When chalcopyrite CdGeAs2 [I-42d] (-1.5% uniaxial strain along [110]) is calculated with DFT (r2SCAN), the mean strain normal to the load axis is 0.449 %. We ran PET-OMat-S (machine-learned potential) on NaSbSe3 [C2/m, No. 12] and found that its volume per atom is 31 Å^3/atom. When Cd4HgZnS6 [P3m1] is calculated with MACE-MPA-0 (machine-learned potential), the volume per atom is 25 Å^3/atom. We ran DFT (PBEsol) on the Ti-Mo-Ru compound Ti3MoRu2 [P4/mmm, No. 123] (with the lattice vectors of Zr3MoRu2) (remark: without LO-TO splitting) and found that its highest-frequency Γ mode without LO–TO splitting is 278 cm-1. We ran SevenNet-l3i5 (machine-learned potential) on the Pt-Cu compound Pt2Cu3 [R-3m, No. 166] and found that its formation energy from the elements is -0.1 eV per atom. When magnesium mercury oxide (Mg5HgO6) [C2/m, No. 12] is calculated with r²SCAN+D3(BJ)-ATM, the formation energy from the elements is -2.5 eV per atom. When thallium indium bismuth sulfide (TlInBi2S4) [R-3m, No. 166] (1/1 SL) is calculated with AM05, the Voigt–Reuss–Hill shear modulus is 24.45 GPa, the VRH-averaged elastic modulus E is 62.34 GPa, the single-crystal elastic constant C11 is 85.36 GPa, the single-crystal elastic constant C12 is 25.75 GPa, the single-crystal elastic constant C13 is 34.49 GPa and the single-crystal elastic constant C33 is 58.85 GPa. We ran DFT-LDA on indium gallium aluminum antimonide (In2Ga2AlSb5) [I-4m2, No. 119] (remark: doubtful: it includes the strain energy of another functional's geometry) and found that its formation energy from the elements is -0.1 eV per atom. When Ga6As5Sb [Pmm2, No. 25] is calculated with DFT (r2SCAN), the lowest ω_opt(Γ) (< 0 if imaginary) is 53.13 cm-1, the κ_l,avg (300 K) is 25.31 W/m-K and the orientation-averaged phonon thermal conductivity at room temperature for isotopically pure material is 25.80 W/m-K. When the Ti-Ta-W compound TiTa2W5 [I4/mmm, No. 139] is calculated with mBEEF, the volume per atom is 16 Å^3/atom. We ran DFT (r2SCAN) on sodium copper gold carbide (Na3Cu2AuC6) [C2/m, No. 12] and found that its hole effective mass m_h* harmonically averaged over directions is 1.383 m₀ and its maximum phonon frequency at Γ (simulation cell) is 2013 cm-1. We ran hybrid DFT (HSE06) on NiY2SiO6 [R-3, No. 148] and found that its maximum atom-resolved spin moment is 1.738 μB. We ran DFT (r2SCAN) on magnesium gallium hafnium oxide (MgGa2HfO6) [R3, No. 146] (+2.4% strain along the [11-20] axis, no transverse cell relaxation) and found that its static dielectric constant κ is 16. We ran PET-OMat-S (machine-learned potential) on potassium silver antimonide (KAg2Sb) [Fm-3m, No. 225] and found that its longitudinal sound speed in the polycrystalline material is 2.594 km/s, its transverse elastic wave velocity in the polycrystal is 0.818 km/s and its Debye temperature (elastic) is 95.56 K. We ran DFT (r2SCAN) on sodium calcium phosphide (NaCaP) [F-43m, No. 216] and found that its unit-cell parameter a is 6.759 angstrom, its density is 2.023 g/cm3, its ⟨d_NN⟩ is 2.927 angstrom and its average bond length from P to its 8 closest atoms is 2.927 angstrom. When NaH3N3C3O3Cl [R3m, No. 160] is calculated with DFT (PBEsol) (remark: doubtful), the hole effective mass m_h* harmonically averaged over directions is 5.127 m₀. We ran DFT (PBEsol) on AgHg2ScSe3S [Cm, No. 8] (with the lattice vectors of AgHg2GaSe3S) (remark: without LO-TO splitting) and found that its highest-frequency Γ mode without LO–TO splitting is 353 cm-1. When the W-Rh compound W4Rh [R-3m, No. 166] (with the lattice vectors of Nb4Rh) is calculated with DFT (r2SCAN), the ⟨d_NN⟩ is 2.723 angstrom and the average distance from the W site to its 8 nearest neighbors is 2.801 angstrom. When gallium(III) antimonide [R-3m, No. 166] is calculated with DFT-LDA, the volume per atom is 28 Å^3/atom. We ran PET-OMat-S (machine-learned potential) on the Hf-Au-Al compound HfAuAl [P63/mmc, No. 194] and found that its volume per atom is 18 Å^3/atom. When SrPbCd2O2S2 [P3m1] is calculated with rVV10, the effective mass of electrons is 0.29 m₀. We ran SevenNet-0 (machine-learned potential) on the Co-Ga compound Co3Ga [I4/mmm, No. 139] and found that its volume per atom is 11 Å^3/atom. We ran DFT (r2SCAN) on zinc gallium tin arsenide (ZnGa2SnAs4) [I-42m, No. 121] and found that its volume per atom is 24 Å^3/atom. When Ti3Sn2S5Se5 [P3m1] is calculated with DFT-LDA, the density of states within about 0.4 eV of the Fermi energy is 0.292 states/eV per atom. We ran DFT-LDA on the Nb-Cu-Ni compound NbCuNi6 [Cmmm, No. 65] (under biaxial strain of -3% in the (001) plane) and found that its density of states within about 0.2 eV of the Fermi energy is 0.947 states/eV per atom. When diindium trisulfide [C2/m, No. 12] (under biaxial strain of +3% in the (001) plane) is calculated with DFT (PBEsol), the volume per atom is 24 Å^3/atom. In experiments on unstrained In2S3 (R-3c), the volume is 21.83 Å³/atom (diffraction). We ran GW (G₀W₀@PBEsol) on potassium barium molybdenum oxide (K2BaMo2O8) [R-3m, No. 166] and found that its calculated energy band gap is 6.9 eV. When Ti3B4 [Immm] is calculated with DFT (r2SCAN), the density of states within about 0.2 eV of the Fermi energy is 0.308 states/eV per atom. When the Nb-Ir-Co compound NbIrCo2 [P4/mmm, No. 123] is calculated with PET-OMat-S (machine-learned potential) (remark: without LO-TO splitting), the highest-frequency Γ mode without LO–TO splitting is 227 cm-1. We ran DFT (r2SCAN) on magnesium zinc sulfide (MgZn2S3) [R3m, No. 160] and found that its volume per atom is 21 Å^3/atom. We ran DFT (PBEsol) on palladium nickel bromide (PdNiBr6) [R-3, No. 148] (remark: not the ground state; doubtful) and found that its volume per atom is 23 Å^3/atom. We ran DFT (PBEsol) on ordered Ge0.25Si0.75 [P-4m2, No. 115] and found that its calculated lowest direct band-gap energy E_dir is 0.510 eV.